DFT results

* W<sub>6</sub>PbGe<sub>2</sub>P<sub>3</sub> (Cmm2): r²SCAN+rVV10 mean atomic volume 16 Å^3/atom
* InGa<sub>3</sub>As<sub>4</sub> (Pmm2), +1% equibiaxial strain in (010), other strain components zero: AM05 strain energy per atom 2.155 meV per atom, mean in-plane stress σ<sub>∥</sub> (positive = tensile) 1.335 GPa
* CdPb<sub>5</sub>S<sub>2</sub>Se<sub>4</sub> (P1): TASK (remark: doubtful) electron effective mass m* 0.32 m_0
* Cd<sub>4</sub>HgTe<sub>5</sub> (I-4m2): PET-OMat-S (machine-learned potential) Hill-averaged shear modulus G<sub>H</sub> 12.71 GPa, Young's modulus (Voigt–Reuss–Hill average) 33.85 GPa, C11 54.46 GPa, C12 17.61 GPa, C13 28.65 GPa, C33 43.24 GPa
* TiPd<sub>2</sub>Sb (P4/mmm): HSE06 K<sub>0</sub> 159 GPa
* Ni<sub>2</sub>AuCd (P4/mmm), ε_[100] = -1%, uniaxial: PET-MAD-S 1.6 (machine-learned potential) (remark: without LO-TO splitting) highest Γ-point phonon frequency 226 cm⁻¹
* Rb3WS4 (I-43m): r2SCAN crystallographic density D<sub>x</sub> 3.674 g cm⁻³, mean NN distance 2.627 Å, lattice parameter a 8.010 Å, average nearest-neighbor distance around Rb (CN = 4) 3.271 Å
* In2B5P3As4 (R3m): HSE06 (remark: doubtful: it includes the strain energy of another functional's geometry) ΔE<sub>f</sub> 0.0 eV/atom
* PtS<sub>2</sub> (P6<sub>3</sub>mc): rVV10 (remark: without LO-TO splitting) highest Γ-point phonon frequency 322 cm⁻¹ [experiment: PtS2 (P-3m1): highest zone-centre phonon = 343 cm⁻¹ (film, Raman)]
* Sc<sub>2</sub>RuCo<sub>3</sub> (R-3m): vdW-DF total magnetic moment per atom 0.4 Bohr magnetons per atom
* MgCdSSe (Pmc2<sub>1</sub>): HSE06 computed smallest valence-to-conduction band gap at the same k-point 2.864 eV
* Al<sub>5</sub>PSb<sub>4</sub> (R3m), pressurized to 4.5 GPa: r2SCAN lattice parameter a 4.180 Å, c lattice constant 51.33 Å, crystallographic density D<sub>x</sub> 4.188 g cm⁻³, mean NN distance 2.527 Å, min. Sb–1NN distance 2.586 Å, longest Sb–neighbour distance in the first coordination sphere 2.615 Å
* WMoRu<sub>2</sub> (Cmmm), with the lattice vectors of WMoPt<sub>2</sub>: r2SCAN electronic DOS in a window of about ±0.2 eV centered on the Fermi energy 1.168 states/eV per atom, mean Fermi speed 4.467 10⁵ m/s, free-carrier plasma energy averaged over all directions 8.503 eV, product of resistivity and electron mean free path, averaged over directions 4.531 10⁻¹⁶ Ω m²
* NbNiGe (I4/mmm): PBEsol K<sub>0</sub> 204 GPa
* LiCdAs (P6<sub>3</sub>mc): r2SCAN mean atomic volume 21 Å^3/atom
* Ni3PtAl4 (Pmmm): PET-OMat-S (machine-learned potential) mean atomic volume 13 Å^3/atom
* Mg<sub>3</sub>In<sub>2</sub>Se<sub>6</sub> (R3): HSE06 computed energy band gap 2.0 eV
* Ti2WZn (Fm-3m): r2SCAN crystallographic density D<sub>x</sub> 9.213 g cm⁻³, mean NN distance 2.723 Å, lattice parameter a 6.289 Å, mean bond length between the W site and its 12 nearest neighbours 2.864 Å
* NbW<sub>3</sub> (P4/mmm): PET-MAD-S 1.6 (machine-learned potential) mean atomic volume 16 Å^3/atom
* SrPd (R-3m), with the lattice vectors of SrCu: HSE06 (remark: without LO-TO splitting) highest Γ-point phonon frequency 229 cm⁻¹
* PbSnSeTe (P2<sub>1</sub>/m): PBEsol mean atomic volume 30 Å^3/atom
* YCuOS (P4/nmm): PET-OMat-S (machine-learned potential) Hill-averaged shear modulus G<sub>H</sub> 39.12 GPa, Young's modulus (Voigt–Reuss–Hill average) 102.8 GPa, C11 193.2 GPa, C12 53.15 GPa, C13 61.48 GPa, C33 113.7 GPa
* Ba3Lu2S6 (I4/mmm): r²SCAN+D3(BJ)-ATM computed energy band gap 1.8 eV
* RbCsMgBrCl<sub>3</sub> (I4mm), +3% biaxial strain parallel to (001): PET-OMAD-S (machine-learned potential) lowest zone-centre optic mode frequency (negative when imaginary) 43.92 cm⁻¹
* Ag<sub>2</sub>SnCl<sub>6</sub> (R-3): HSE06 computed energy band gap 3.3 eV
* Cd3SSeTe (Imm2): r2SCAN mean atomic volume 30 Å^3/atom
* RbNaPtH2 (R3m): MACE-MPA-0+D3(BJ) (machine-learned potential) (remark: without LO-TO splitting) highest Γ-point phonon frequency 2154 cm⁻¹
* Pd<sub>3</sub>Hf (Pm-3m): PET-OMAD-S (machine-learned potential) K<sub>0</sub> 176 GPa
* AgHg<sub>2</sub>BS<sub>4</sub> (I-4): r2SCAN crystallographic density D<sub>x</sub> 6.454 g cm⁻³, mean NN distance 2.175 Å, lattice parameter a 5.520 Å, c lattice constant 10.95 Å, average distance from the S site to its first coordination shell 1.940 Å
* Ba<sub>3</sub>SrCl<sub>8</sub> (Pm-3m): HSE06+BSE n(589 nm) with excitonic effects 1.865
* In<sub>2</sub>CuGa<sub>3</sub>O<sub>6</sub> (C2/m), -3% biaxial strain parallel to (001): PBEsol electronic DOS in a window of about ±0.4 eV centered on the Fermi energy 0.214 states/eV per atom, strain energy per atom 21.92 meV per atom, mean in-plane stress σ<sub>∥</sub> (positive = tensile) -10.22 GPa
* TaAu4 (I4/mmm): r2SCAN electronic DOS in a window of about ±0.4 eV centered on the Fermi energy 0.421 states/eV per atom